Calculated properties

compound, space group, case, measured, theory, remark, static dielectric constant κ
orthorhombic SiGeO4, "Pnc2, No. 30", -, -, DFT-PBEsol, -, 13
LiAlSnPbO6, R3, -, -, DFT-r2SCAN, -, 13
MgAgCl3, R-3, -, -, r2SCAN+D3(BJ)-ATM, -, 8
monoclinic Y4TeSe3F4, "Cm, No. 8", -, -, DFT-r2SCAN, -, 16
Al6As5Sb, P-4m2, -, -, DFT-PBEsol, doubtful, 12
10H-silicon carbide, "P3m1, No. 156", (10-10)-plane biaxial strain: +1%, unstrained SiC (3C and 6H): static permittivity 9.7, DFT-PBEsol, -, 11
tetragonal BaTaNO2, "P4mm, No. 99", -, "BaTaNO2 (alloy, Pm-3m): static permittivity 220 (film, low-frequency dielectric measurement)", DFT-PBEsol, doubtful, 47
monoclinic Rb2PdHg2Cl8, "C2/m, No. 12", -, -, DFT-PBEsol, -, 9
Rb2MgThSe4, P2/m, -, -, DFT-r2SCAN, -, 13
hexagonal magnesium cyanamide, "P63/mmc, No. 194", +4.5% shear deformation between [1-100] and [0001], -, DFT-r2SCAN, -, 8
tetragonal InAlP2, "P-4m2, No. 115", -, -, DFT-r2SCAN, -, 11
tetragonal BaSrCu2S2F2, "P4mm, No. 99", +1.2% shear deformation between [110] and [001], -, DFT-r2SCAN, -, 13
chalcopyrite MgSnP2, -, +3.6% uniaxial strain parallel to [110], -, DFT-r2SCAN, -, 11
hexagonal NaBrF2, "P63/mmc, No. 194", at the lattice parameters of NaClF2, -, DFT-r2SCAN, -, 6
hexagonal SrPtO3, "P6322, No. 182", -, -, r2SCAN+D3(BJ), -, 9
monoclinic Rb4HClBr2, "P2/m, No. 10", -, -, DFT-PBEsol, -, 7
monoclinic YScO4, "Cm, No. 8", (010)-plane biaxial strain: +1%, -, DFT-r2SCAN, -, 13
SrInClBr2, P21/m, -1.2% biaxial strain in the (001) plane, -, DFT-r2SCAN, -, 10
orthorhombic CaAlGaSe4, "Ama2, No. 40", -, -, DFT-r2SCAN, -, 12
chalcopyrite MgSiAs2, I-42d, at 1 GPa, -, DFT-r2SCAN, -, 11
AgSbF6, R-3, -, -, DFT-PBEsol, -, 5
Cd3HgF8, Pm, -, -, DFT-r2SCAN, -, 12
trigonal CdZnS2, "P3m1, No. 156", (0001)-plane biaxial strain: +2%, -, DFT-PBEsol, -, 10
CdAl4As4Te, R3m, -, -, DFT-PBEsol, doubtful, 12
triclinic Na2CdSnSeS3, "P1, No. 1", -, -, DFT-PBEsol, -, 8
fergusonite lanthanum niobate, -, +0.8% uniaxial strain parallel to [001], "unstrained LaNbO4 (C2/c): static permittivity 19.3 (ceramic, at microwave frequency)", DFT-r2SCAN, -, 22
LiScAlBiO6, R3, -, -, DFT-r2SCAN, -, 14
orthorhombic Ga2AlP2As, "Imm2, No. 44", "+3% biaxial strain in (010), no Poisson relaxation", -, DFT-PBEsol, doubtful, 14
tetragonal BeCdO2, "I-42d, No. 122", -, -, DFT-r2SCAN, -, 11
tetragonal NaAgC2, "P4/mmm, No. 123", -, -, DFT-r2SCAN, -, 6
LiSnBr3, P21/m, +3.38% shear strain between [100] and [010], -, DFT-r2SCAN, -, 19
tetragonal K2CdSiTe4, "I-42m, No. 121", +1.2% shear deformation between [110] and [001], -, DFT-PBEsol, doubtful, 11